When Al6As4SbP (space group Cm, No. 8) is calculated with PBEsol+D3(BJ) (remark: doubtful: it includes the strain energy of another functional's geometry), the enthalpy of formation is -0.30 eV atom⁻¹.

When MgTe (space group Fm-3m) is calculated with r2SCAN+SOC (remark: doubtful: it includes the strain energy of another functional's geometry), the enthalpy of formation is -0.97 eV atom⁻¹. Experimentally, MgTe (phase not stated) has a formation enthalpy of -50 kcal/mol (298 K).

When a sheet of W2MoS5Se (space group Cm) (1 layer) is calculated with rev-vdW-DF2 (remark: doubtful: it includes the strain energy of another functional's geometry), the enthalpy of formation is -0.88 eV atom⁻¹.

When corundum-type Ti2O3 (space group R-3c) is calculated with BLYP (remark: doubtful: it includes the strain energy of another functional's geometry), the enthalpy of formation is -3.16 eV atom⁻¹. When it is measured, the formation enthalpy is -1520.9 kJ/mol (β, 298 K).

We ran revPBE+D3(BJ) on Cs2PbSnI5Br (space group Pmmm, No. 47) and found that its enthalpy of formation is -1.56 eV atom⁻¹.

When HfNbW2O8 (space group Pmmm) is calculated with GGA-PBEsol, the enthalpy of formation is -2.43 eV atom⁻¹.

We ran GGA-PBE on FeSi-type AuBe (remark: doubtful: it includes the strain energy of another functional's geometry) and found that its enthalpy of formation is -0.12 eV atom⁻¹.

When Rb2SnF6 (space group P-3m1, No. 164) is calculated with GGA-PBEsol (remark: doubtful: it includes the strain energy of another functional's geometry), the enthalpy of formation is -2.78 eV atom⁻¹.

We ran GGA-PBE on PtNiSi2 (space group Pmc2_1, No. 26) (remark: doubtful: it includes the strain energy of another functional's geometry) and found that its enthalpy of formation is -0.56 eV atom⁻¹.

We ran PET-OMat-S (machine-learned potential) on a sheet of Sc2Sb2Se2STe3 and found that its enthalpy of formation is -0.81 eV atom⁻¹.

When Pt2Ni2Ga3Al3 (space group Pm, No. 6) is calculated with DFT-LDA, the enthalpy of formation is -0.68 eV atom⁻¹.

We ran SevenNet-l3i5 (machine-learned potential) on monoclinic CoGe (space group C2/m) and found that its enthalpy of formation is -0.25 eV atom⁻¹.

We ran GGA-PBEsol on CuInSTe (space group R3m, No. 160) and found that its enthalpy of formation is -0.29 eV atom⁻¹.

We ran DFT-LDA on rock-salt ZrN (space group Fm-3m, No. 225) (remark: doubtful: it includes the strain energy of another functional's geometry) and found that its enthalpy of formation is -2.40 eV atom⁻¹. When it is measured, the formation enthalpy is -365.5 kJ/mol, or -1.894 eV/atom (298 K).

When tetragonal γ-LiAlO2 is calculated with SevenNet-0 (machine-learned potential), the enthalpy of formation is -2.77 eV atom⁻¹. Experiment gives it a formation enthalpy of -1190 kJ/mol (298 K, Kubaschewski's thermochemical tables).

We ran SevenNet-l3i5 (machine-learned potential) on ZrSnSi2O8 (space group Cm) and found that its enthalpy of formation is -2.49 eV atom⁻¹.

When Y2Sc2AlGaN6 (space group C2) is calculated with GGA-PBEsol, the enthalpy of formation is -1.43 eV atom⁻¹.

We ran PBE+D3(BJ) on a two-dimensional (2D) nanosheet of TaMoS4 (space group Pm, No. 6) (1 monolayer) and found that its enthalpy of formation is -0.97 eV atom⁻¹.

When 1T-CoTe2 is calculated with PET-OMat-S (machine-learned potential) (remark: doubtful: it includes the strain energy of another functional's geometry), the enthalpy of formation is -0.21 eV atom⁻¹. In the lab, CoTe2 (Pnnm) shows a formation enthalpy of -19.5 kcal/mol (measured at 603-723 K, corrected to 298 K with estimated heat capacity change, emf cell).

We ran PET-OMAD-S (machine-learned potential) on WSn2 (space group P6_222, No. 180) and found that its enthalpy of formation is 0.41 eV atom⁻¹.

When SrCa3O4 (space group R-3m, No. 166) is calculated with GGA-PBE (remark: doubtful: it includes the strain energy of another functional's geometry), the enthalpy of formation is -2.86 eV atom⁻¹.

When MgCdZn4O6 (space group Cm) is calculated with SevenNet-0 (machine-learned potential), the enthalpy of formation is -1.58 eV atom⁻¹.

When TaNiAl2 (space group I-4m2, No. 119) is calculated with DFT-LDA (remark: doubtful: it includes the strain energy of another functional's geometry), the enthalpy of formation is -0.19 eV atom⁻¹.

We ran GGA-PBE on LiAgPdH2 (space group Cmcm, No. 63) (remark: doubtful: it relaxed to a cell whose proportions differ from the given one's by over 8%) and found that its enthalpy of formation is -0.18 eV atom⁻¹.

We ran PBE+D3(BJ) on SnPtS2Se2 (space group C2/m, No. 12) and found that its enthalpy of formation is -0.46 eV atom⁻¹.

We ran r²SCAN on LiAgCl2 (space group Pmmn) (remark: doubtful: it includes the strain energy of another functional's geometry) and found that its enthalpy of formation is -1.33 eV atom⁻¹.

We ran DFT-LDA on Cs2Au2I3Cl3 (space group Fmm2, No. 42) (remark: doubtful: it includes the strain energy of another functional's geometry) and found that its enthalpy of formation is -1.05 eV atom⁻¹.

When Hf2Nb2Mo2C5 (space group Cm, No. 8) is calculated with SevenNet-0 (machine-learned potential), the enthalpy of formation is -0.57 eV atom⁻¹.

When GeSn4SiN8 (space group Pm, No. 6) is calculated with PET-OMat-S (machine-learned potential), the enthalpy of formation is 0.02 eV atom⁻¹.

When Cs2Na2PBr (space group P4mm, No. 99) is calculated with GGA-PBE, the enthalpy of formation is -0.78 eV atom⁻¹.

We ran r²SCAN on Cd5S3SeTe (space group R3m) (remark: doubtful: it includes the strain energy of another functional's geometry) and found that its enthalpy of formation is -0.73 eV atom⁻¹.

When a two-dimensional (2D) nanosheet of SnGeS2Se2 (space group C2/m, No. 12) (1 monolayer) is calculated with PBEsol+D3(BJ), the enthalpy of formation is -0.24 eV atom⁻¹.